First-principles data

## (001)-oriented B19 IrW surface, 9.7 Å thin film
DFT-PBEsol results
D(E) averaged from about 0.2 eV below to about 0.2 eV above EF: 0.849 states/eV per atom

## ordered Mg2Si0.5Ge0.5 (P4/mmm), neutral Mg on the Si site, 24-atom supercell, referenced to the pure elements
SevenNet-0 (machine-learned potential) results
defect formation energy: 1.80 eV

## (001)-oriented SnCu2Ag surface (Cmcm), 6.6 Å thin film
BLYP results
calculated Eg: 0.00 eV

## tetragonal BaFe2As2 (I4/mmm), (100) surface, 7.8 Å film
RPBE results
remark: doubtful
work function Φ: 3.01 eV
experimental value: BaFe2As2 (122-type iron arsenide, I4/mmm): work function 1.8 eV ((001) face, photoemission spectroscopy)

## ordered In0.5Ga1.5O3 (R3)
DFT-PBE results
volume per atom: 10.8 A^3/atom

## cesium calcium chloride (Cmmm), -1.5% biaxial strain in the (110) plane, indexed on the ordered cell
r2SCAN0 results
calculated largest gap near EF: 7.828 eV
calculated highest occupied to lowest unoccupied eigenvalue gap: 7.828 eV

## ZnO (F-43m)
DFT-r2SCAN results
volume per atom: 11.9 A^3/atom
experimental value: ZnO (P63mc): volume 11.80 Å³/atom (diffraction)

## rock-salt PbSe (Fm-3m), (001) surface, 12.4 Å film
DFT-PBEsol results
surface energy per unit area: 0.23 J/m^2